Calculated properties

SrCa3Zn2N4 (Amm2), +0.75% biaxial strain in the (001) plane | r2SCAN | mh* (harmonic average over directions) 0.816 m_0 | strain energy Es 0.884 meV/atom | half-trace of the in-plane stress tensor (compression negative) 1.194 GPa
AgAuS (Cmcm), -0.75% (001) biaxial strain | PBEsol | mh* (harmonic average over directions) 0.121 m_0
PbGeO2 (P4/nmm) | LDA | mh* (harmonic average over directions) 1.256 m_0
Rb3Ca2Cl7 (I4/mmm) | PBEsol | mh* (harmonic average over directions) 2.106 m_0
HgPb2TeO6 (Fm-3m) | PBE (remark: doubtful: the gap is so narrow that the bands may be inverted) | mh* (harmonic average over directions) 0.534 m_0
Sn2ZrTiO6 (P4mm) | WC | mh* (harmonic average over directions) 0.449 m_0
Al3P2As (I-4m2) | PBE | mh* (harmonic average over directions) 0.307 m_0 | G_VRH 44.58 GPa | aggregate Young's modulus Y (VRH) 112.2 GPa | elastic stiffness coefficient c11 145.7 GPa | elastic stiffness coefficient c12 30.06 GPa
BaNi2V2O8 (R-3) | PBEsol | mh* (harmonic average over directions) 3.675 m_0 | highest spin magnetic moment among all atomic sites 1.336 μB [measured: ordered moment 1.55 μB (for Ni, 8 K, neutron powder diffraction)]